Sn2SbI (P3m1) by DFT-PBEsol → formation energy per atom -0.17 eV/atom
MoS4Zr, isolated sheet by DFT-PBEsol → average distance from each atom to its closest neighbor 2.437 Å, vertical height h between the lowest and highest atoms 3.185 Å, a-axis length 3.299 Å, b lattice parameter 5.835 Å, average of the 6 shortest interatomic distances from the Zr site 2.538 Å
ferroelectric NNaO2 by WC → theoretical band gap 2.45 eV [expt.: optical gap 3.14 eV (single crystal, 298 K, approximate, optical absorption edge)]
AsBInP (Pmm2, #25) by DFT (LDA) → average volume per atom 18.3 A^3/atom
L12 Ga3Lu, +4.5% strain applied along the [111] axis by DFT-PBE → minimum optical phonon frequency ω_min at the Γ point (imaginary modes negative) 80.56 cm⁻¹
CGe7 (P-43m, #215) by DFT-PBEsol → formation energy per atom 0.30 eV/atom
NiPtSi2 (Pmn21, #31), +0.75% strain applied along the [010] axis by DFT (r2SCAN) → electronic DOS in a window of about ±0.2 eV centered on the Fermi energy 0.255 states/eV per atom
In4TeSeS2 (P3m1) by PBE+D3(BJ) → formation energy per atom -0.46 eV/atom
PtSe4Ti (P-3m1, #164), ε_biax = +1% in the (0001) plane by rev-vdW-DF2 → a-axis length 3.695 Å, unit cell dimension c 11.02 Å, volumetric mass density 7.124 g cm⁻³, average distance from each atom to its closest neighbor 2.557 Å, smallest first-neighbour distance of selenium 2.518 Å, longest Se–X distance (X = first-shell neighbor) 2.595 Å
GeLi4O6Si (Cm, #8), +2.4% strain applied along the [001] axis by rigid-ion Morse (force field) → average volume per atom 10.7 A^3/atom
CsCl-type RuV by DFT (LDA) → average volume per atom 12.8 A^3/atom [expt.: volume 13.37 Å³/atom (diffraction)]
BiFeO3 (R3c, #161), under biaxial strain of +1% in the (0001) plane, other dimensions fixed by DFT-PBE (remark: not the ground state) → electronic DOS in a window of about ±0.2 eV centered on the Fermi energy 0.547 states/eV per atom, spin polarization near E_F -48.83 %, largest on-site spin moment 3.629 μB [expt.: unstrained BiFeO3 (perovskite, R3c): ordered moment 3.7 μB (for Fe, neutron diffraction)]
Al4MoTi (Amm2, #38), under biaxial strain of +2% in the (010) plane, other dimensions fixed by RPBE → electronic DOS in a window of about ±0.2 eV centered on the Fermi energy 0.664 states/eV per atom
CrNiTe2 (P-3m1, #164), +1.5% strain applied along the [11-20] axis by SevenNet-0 (machine-learned potential) → average volume per atom 20.3 A^3/atom
Ir2PdSi4Ti (Pm, #6) by DFT-PBEsol → formation energy per atom -0.50 eV/atom
CuO3SSc2 (P-6m2, #187) by DFT-PBEsol → electronic DOS in a window of about ±0.2 eV centered on the Fermi energy 0.348 states/eV per atom